Computed values

Crystal  Space group  System  Method  Remark  Volume per atom [Å^3/atom]  measured
stannite Cu2MnSnS4  I-42m  +1.5% biaxial strain in the (110) plane  PET-OMat-S (machine-learned potential)  -  20.9  -
CrTe2  Pa-3  -  HSE06  doubtful  26.7  -
ScCoAl5  P4/mmm  -  r2SCAN  -  15.9  -
Hf2WPt  Fm-3m  -  MACE-MPA-0 (machine-learned potential)  -  17.9  -
YNbO4  P2/c  at 2.5 GPa  PBEsol  -  11.8  YNbO4 (C2/c) at ambient pressure: volume 12.22 Å³/atom (diffraction)
MgHfCuZn  Imm2  -  BEEF-vdW  -  16.9  -
Cd5Hg2S6Se  Imm2  +1% uniaxial strain along [100]  PBEsol  -  25.4  -
Ru4Al3Ga  Im-3m  -  r2SCAN  -  13.3  -
Ru2Ni4AlGe5  I4/mmm  -  r2SCAN  -  12.7  -
L12 PtNi3  Pm-3m  -  rev-vdW-DF2  -  12.0  -
CuAgGa2Se4  I-4  -  PBEsol  -  22.9  -
4H-SiC  P63mc  at 2.5 GPa  r2SCAN  -  10.2  SiC (R3m) at ambient pressure: volume 10.33 Å³/atom (diffraction)
ordered Cs0.5KRb0.5AuP  Pm  -  PBEsol  -  29.8  -
cubic perovskite CsCaBr3  -  +0.5% uniaxial strain along [001]  PBEsol  -  36.1  -
NaIn3P2Te2  P-4m2  -2% biaxial strain in the (001) plane  HISS  -  30.2  -
Au  R-3m  -  WC  -  17.1  Au (Fm-3m): volume 16.88 Å³/atom (293 K, diffraction)